Calculated properties

r2SCAN+rVV10 predicts that monoclinic ordered GeS0.25Se0.5Te0.25 in Cm has a volume of 24.3 Å³/atom. GLLB-SC gives MgTa2O6 in P42/mnm a theoretical smallest direct gap of 5.322 eV. Experimentally, it has an optical gap of 4.28 eV (at an unstated temperature, from the absorption edge in transmission, on a single crystal). GW (G0W0@LDA) predicts that cubic Cl3CsSn in Pm-3m has a theoretical band gap of 1.61 eV. In experiments on it, the band gap is 2.83 eV (cubic perovskite, powder, 300 K, UV-visible diffuse reflectance). GGA-PBE predicts that calcite-type CO3Zn has a lowest optical phonon at the zone centre (negative if imaginary) of 140.2 cm⁻¹, a mean electronic relative permittivity of 3.415, a long-wavelength refractive index (mean over directions) of 1.848 and a birefringence (extraordinary less ordinary index) of -0.255. Measurements on it find a refractive index of 1.7 and a size of the birefringence of 0.23 (smithsonite, at 589 nm). GFN1-xTB (tight binding) gives monoclinic ordered AlP0.5As0.5 in C2 a shear modulus (Hill average) of 33.18 GPa, a Young's modulus (Hill average) of 85.81 GPa, a Poisson's ratio (Hill average) of 0.293, a Vickers hardness (empirical estimate) of 5.010 GPa, a longitudinal speed of sound in a polycrystal of 6.056 km/s and a transverse speed of sound in a polycrystal of 3.276 km/s. GGA-PBE predicts that elpasolite Cs2LiYCl6 in Fm-3m (at 1.5 GPa) has a volume of 28.1 Å³/atom. As measured, Cs2LiYCl6 (Fm-3m) at ambient pressure has a volume of 28.82 Å³/atom (diffraction). GGA-PBEsol predicts that hexagonal Br3CsHg in P63/mmc has a formation energy of -1.14 eV/atom. WC predicts that monoclinic MoN6Ti5 in C2/m (-3.6% uniaxial strain along [001]) has a theoretical band gap of 0.00 eV. HSE gives cubic AlCuSe8Ti4 in F-43m a largest spin moment on one atom of 0.904 μB. r²SCAN gives rutile-type CaCl2 (at 1.5 GPa) a theoretical smallest direct gap of 5.955 eV. As measured, CaCl2 (Pnnm) at ambient pressure has a band gap of 10.5 eV (single crystal, XPS and quantum yield). GGA-PBEsol predicts that rock-salt SY in Fm-3m (on the lattice of ErS) has a theoretical band gap of 0.00 eV. When unstrained SY (Fm-3m) is measured, the band gap is 0 eV (a metal, no gap). RPBE predicts that ScInO3 in R32 (-4.5% biaxial strain in the (0001) plane) has a volume of 12.4 Å³/atom. revPBE gives CoAu2Ag in C2/m (-0.8% uniaxial strain along [100]) a magnetic moment of 0.45 μB/atom. GGA-PBEsol predicts that rhombohedral ordered Ge1.5Si1.5N4 in R3 (-0.8% biaxial strain in the (10-10) plane) (remark: doubtful) has a hole mass (harmonic mean over directions) of 1.411 m_e. GGA-PBE gives carobbiite (FK) (+2.4% biaxial strain in the (111) plane) a theoretical band gap of 5.78 eV. Measurements on unstrained FK (rock-salt, Fm-3m) find a band gap of 11.0 eV (approximate). GW (G0W0@PBE) gives Cd2SeTe in P3m1 a theoretical smallest direct gap of 0.943 eV.